[r2SCAN+rVV10] ScIBr (P-1): atomic volume = 30.2 Å³ per atom
[r2SCAN meta-GGA] thallium mercury gallium selenide TlHg2GaSe4 (No. 23): atomic volume = 29.4 Å³ per atom
[r2SCAN meta-GGA] CGe3Zr5 (No. 193): atomic volume = 17.8 Å³ per atom
[r2SCAN meta-GGA] ordered Cs0.75Na0.25Au (No. 217): atomic volume = 36.9 Å³ per atom
[BEEF-vdW] full-Heusler Ni2ScSn: atomic volume = 15.6 Å³ per atom; vs experimental value: volume 15.10 Å³/atom (diffraction)
[r2SCAN+rVV10] thallium(I) orthoborate (No. 176): atomic volume = 19.3 Å³ per atom; vs experimental value: volume 20.09 Å³/atom (diffraction)
[r2SCAN meta-GGA] Li12O7 (No. 65): atomic volume = 8.4 Å³ per atom
[r2SCAN+rVV10] Na3LiRu2O6 (C2/m): atomic volume = 10.4 Å³ per atom
[r2SCAN meta-GGA] zinc nickel manganese oxide Zn2NiMn3O8 (No. 12): atomic volume = 10.4 Å³ per atom
[r2SCAN meta-GGA] Rh-Al compound Rh6Al7 (No. 166): atomic volume = 14.0 Å³ per atom
[r2SCAN meta-GGA] Mg-Ni-Sn compound MgNi2Sn (No. 225): atomic volume = 14.3 Å³ per atom; vs experimental value: volume 14.17 Å³/atom (diffraction)
[r2SCAN+U] barium nickel oxide Ba3NiO4 (No. 139): atomic volume = 19.2 Å³ per atom
[r2SCAN+D4] PCl3·H2O (No. 4): atomic volume = 20.4 Å³ per atom
[GGA-PBE] Tc-Mn-Ga compound TcMnGa2 (No. 225): atomic volume = 14.1 Å³ per atom
[r2SCAN meta-GGA] Y-Ni-Pb compound YNiPb (No. 189): atomic volume = 20.8 Å³ per atom
[r2SCAN+U] NbV3O6 (P21): atomic volume = 10.8 Å³ per atom
[r2SCAN meta-GGA] lithium cerium carbide Li8CeC (No. 129): atomic volume = 20.5 Å³ per atom
[r2SCAN meta-GGA] strontium cerium nitride SrCeN2 (No. 129): atomic volume = 17.4 Å³ per atom; vs experimental value: SrCeN2 (R-3m): volume 17.00 Å³/atom (diffraction)
[r2SCANh] O7Se2Sr2 (No. 11): atomic volume = 14.8 Å³ per atom
[r2SCAN+rVV10] arsenious oxide (No. 9): atomic volume = 15.9 Å³ per atom; vs experimental value: As2O3 (P21/c): volume 16.56 Å³/atom (diffraction)
[r2SCAN+rVV10] Pt2S4Si (No. 129): atomic volume = 22.3 Å³ per atom
[r2SCAN+U] MnTcO3 (R-3): atomic volume = 11.3 Å³ per atom
[r2SCAN meta-GGA] inverse perovskite potassium auride oxide: atomic volume = 28.5 Å³ per atom; vs experimental value: volume 28.78 Å³/atom (diffraction)
[r2SCAN+rVV10] CsLiZn2Br6 (P1): atomic volume = 30.0 Å³ per atom
[r2SCAN+D4] trifluorophosphine sulfide (No. 14): atomic volume = 18.1 Å³ per atom
[r2SCAN meta-GGA] titanium molybdenum boride Ti2MoB6 (No. 191): atomic volume = 8.5 Å³ per atom
[r2SCAN+U] NiO6Si2Sr (No. 87): atomic volume = 13.4 Å³ per atom
[r2SCAN meta-GGA] defect chalcopyrite Al2HgTe4: atomic volume = 32.9 Å³ per atom
[r2SCAN+U] manganese(II) molybdate (No. 65): atomic volume = 10.7 Å³ per atom; vs experimental value: MnMoO4 (C2/m): volume 14.23 Å³/atom (diffraction)
[r2SCAN meta-GGA] potassium palladium rhodium fluoride K2PdRhF6 (No. 87): atomic volume = 15.1 Å³ per atom
[GGA-PBE] Hg3Te2Br2 (I213): atomic volume = 34.9 Å³ per atom; vs experimental value: volume 31.01 Å³/atom (diffraction)
[r2SCAN+rVV10] arsenic (No. 164): atomic volume = 25.1 Å³ per atom; vs experimental value: As (R-3m): volume 21.53 Å³/atom (diffraction)